Computed values

When MgVF6 (C2/m) (C2/m ordering, 56% unlike pairs) is calculated with r2SCAN, the largest on-site spin moment is 0.839 μB and the energy relative to the C2/m ordering with 100% unlike pairs is 80.97 meV/atom. When C20H14MnS10 (P-1) is calculated with LDA+U, the largest on-site spin moment is 4.367 μB. When Nb2RuIrO8 (Imm2) (+1.5% biaxial strain in the (001) plane) is calculated with HSE06, the largest on-site spin moment is 0.813 μB. We ran r2SCAN on RbCrSe2 (R-3m) (spins up-down-up-down) and found that its largest on-site spin moment is 2.879 μB and its E − E(FM start) is 59.77 meV per Cr atom. We ran HISS on Ca2V3O8 (C2/m) (+1.5% biaxial strain in the (001) plane) and found that its largest on-site spin moment is 0.852 μB. We ran MGGAC on ScCr2AlO6 (R3) and found that its largest on-site spin moment is 2.870 μB. When Na2ScCrO4 (P2/m) is calculated with r²SCAN+rVV10, the largest on-site spin moment is 2.864 μB. When CuCr4AlSe8 (F-43m) (under uniaxial strain of +2% in the [110] direction, other dimensions fixed) is calculated with PBEsol, the largest on-site spin moment is 2.773 μB, the strain energy per atom is 2.812 meV/atom and the axial stress under uniaxial loading (tensile positive) is 2.524 GPa. When triuranium octoxide (Cmmm) ((010) plane strained biaxially by +1.5%) is calculated with HSE06, the largest on-site spin moment is 0.847 μB, the strain energy per atom is 8.504 meV/atom and the direction-averaged in-plane stress σ_ip (positive for tension) is 5.840 GPa. When TaVW6S12Se4 (Imm2) is calculated with HSE06+D3(BJ), the largest on-site spin moment is 1.601 μB. When FeS2I (C2/m) ((001) plane strained biaxially by +1.5%) is calculated with HSE06, the largest on-site spin moment is 1.230 μB. We ran SCAN on C14H8Fe2N6O4S4 (P-1) (at 2 GPa) and found that its largest on-site spin moment is 2.674 μB. We ran LDA on Eu2H3Cl (P-3m1) and found that its largest on-site spin moment is 6.796 μB. We ran rVV10 on VZr3S7Se (P3m1) and found that its largest on-site spin moment is 1.154 μB. When C18H19I2FeN6O3S2 (Cc) is calculated with HSE06, the largest on-site spin moment is 4.023 μB. We ran HSE06 on BaFeSbO6 (P312) (on the lattice of BaRuSbO6) and found that its largest on-site spin moment is 3.005 μB and its median energy of optical excitations is 5.800 eV. When KUF6 (R-3) is calculated with LDA+U, the largest on-site spin moment is 0.842 μB. When CdCoC4N4Se4 (I-4) is calculated with r2SCAN, the largest on-site spin moment is 2.551 μB. We ran r2SCAN on CaCu3O4 (Cmmm) (-1% uniaxial strain along [010]) and found that its largest on-site spin moment is 0.571 μB, its strain energy per atom is 1.239 meV/atom and its axial stress under uniaxial loading (tensile positive) is -3.310 GPa. We ran HSE06 on Sc2CoSn (P4/mmm) (remark: doubtful) and found that its largest on-site spin moment is 1.701 μB. We ran HSE06 on EuI3O9 (P2_1/c) and found that its largest on-site spin moment is 5.963 μB. We ran r2SCAN on NaNdSe2 (R-3m) and found that its largest on-site spin moment is 3.069 μB. When stibivanite (Sb2VO5) (C2/c) (magnetic ordering: ferromagnetic) is calculated with vdW-DF, the largest on-site spin moment is 1.009 μB. We ran HSE06 on Nb2VMn3 (P6_3/mmc) (FM configuration) (remark: doubtful) and found that its largest on-site spin moment is 3.022 μB. We ran HSE06 on zircon-type gadolinium vanadate ((100) plane strained biaxially by -1.5%) and found that its largest on-site spin moment is 6.842 μB. We ran SCAN on BaRuO4 (I4_1/amd) (in the CaRuO4 lattice) and found that its largest on-site spin moment is 0.903 μB. We ran vdW-DF on CrMn2I6 (C2/m) (ε_biax = +1% in the (001) plane, all other strains zero) and found that its largest on-site spin moment is 4.500 μB. When Tl2MnSnTe4 (I-42m) is calculated with PBEsol, the largest on-site spin moment is 3.973 μB. We ran PBEsol+SOC on gadolinium scandate (P6_3/mmc) and found that its largest on-site spin moment is 6.726 μB and its max. abs. orbital moment on a single atom is 0.019 μB. When NaSrFe2F7 (Imma) is calculated with PBE+U, the largest on-site spin moment is 3.790 μB. We ran HSE06 on Tl2MoBr5I (I4mm) and found that its largest on-site spin moment is 1.747 μB. When MgV2O4 (I4_1/amd) (at 5 GPa) is calculated with r2SCAN, the largest on-site spin moment is 1.740 μB. As measured, MgV2O4 (I41/amd) at ambient pressure has an ordered moment of 0.7 μB (for V, neutron diffraction).